First-principles data

Task: estimate the PBE0 result for strontium aluminum hafnium oxide (SrAl2HfO6) (#155).
Answer: calculated Eg^dir 6.129 eV

Task: estimate the LDA result for GeSn2N4 (#6).
Answer: calculated Eg^dir 0.408 eV

Task: estimate the HSEsol result for MnTiO3 (R3c).
Answer: calculated Eg^dir 3.085 eV and maximum local spin moment 4.507 μ_B
As measured, it has an ordered moment of 3.9 μB (for Mn, at 2 K, by neutron diffraction).

Q: What does HSE06@PBE give for KSbSe2 (#13) (+4.5% uniaxial strain along [001], other dimensions held)?
A: The calculated Eg^dir is 1.947 eV.